MgCdMn₂O₄ in No. 6 by MACE-MPA-0 (machine-learned potential) -> average volume per atom 14.3 Å3/atom
Ga₃PSb₂ in No. 156 by SevenNet-0 (machine-learned potential) -> average volume per atom 26.7 Å3/atom
hcp Al in No. 194 by SCAN -> average volume per atom 16.3 Å3/atom [experiment: Al (Fm-3m): volume 16.60 Å³/atom (diffraction)]
Mg₃Zn₅SSe₇ in No. 6 by PBE -> average volume per atom 24.3 Å3/atom
marcasite-type FeSe2 in Pnnm by r²SCAN -> average volume per atom 16.4 Å3/atom [experiment: volume 16.48 Å³/atom (50 K, diffraction)]
GeSi3 in P-3m1 by PET-OMAD-S (machine-learned potential) -> average volume per atom 20.6 Å3/atom
Fe₄Ni in No. 166 by EAM (force field) -> average volume per atom 11.7 Å3/atom
TiTaCN in R3m by MACE-MPA-0 (machine-learned potential) -> average volume per atom 10.4 Å3/atom
InGa2Al3Sb6 in Cm by SevenNet-l3i5 (machine-learned potential) -> average volume per atom 31.1 Å3/atom
Zn₃S₂Te in No. 119, -3% biaxial strain in the (001) plane by Stillinger-Weber (force field) -> average volume per atom 22.4 Å3/atom
3R-AgInO₂ by PBE+D3(BJ) -> average volume per atom 15.0 Å3/atom [experiment: volume 14.63 Å³/atom (diffraction)]
HgZnSe₂ in No. 160, -2% biaxial strain in the (0001) plane by PET-OMat-S (machine-learned potential) -> average volume per atom 26.4 Å3/atom
Cu₂PBr in No. 187 by PBE+D3(BJ) -> average volume per atom 20.1 Å3/atom
SnSi₆C₇ in No. 160, +1.2% uniaxial strain along [0001] by PET-MAD-S 1.6+D3(BJ) (machine-learned potential) -> average volume per atom 11.1 Å3/atom
Co₄GeSi₃ in No. 146 by GFN1-xTB (tight binding) -> average volume per atom 11.6 Å3/atom
InGaN2 in P-4m2, +4.5% uniaxial strain along [001] by PBEsol -> average volume per atom 13.5 Å3/atom
Eu₃MnCoC₆ in No. 176 by PBE+U -> average volume per atom 14.1 Å3/atom
MgAl4HfN6 in Cm by PET-OMAD-S (machine-learned potential) -> average volume per atom 11.4 Å3/atom
Ga₃Al₅N₈ in No. 8, -1% biaxial strain in the (001) plane by PBEsol -> average volume per atom 10.7 Å3/atom
Zn₂Hg₄S₃Te₃ in No. 156 by PBEsol -> average volume per atom 27.7 Å3/atom
Mg₂CeCu₉ in No. 194, -3% biaxial strain in the (11-20) plane by MACE-MPA-0 (machine-learned potential) -> average volume per atom 14.5 Å3/atom
GeSiO₄ in No. 46 by PBEsol -> average volume per atom 20.6 Å3/atom
MgZn2SeTe2 in Imm2, -0.8% biaxial strain in the (001) plane by PET-OMat-S+D3(BJ) (machine-learned potential) -> average volume per atom 27.4 Å3/atom
Si₅CGe₄ in No. 44 by MACE-MPA-0 (machine-learned potential) -> average volume per atom 19.2 Å3/atom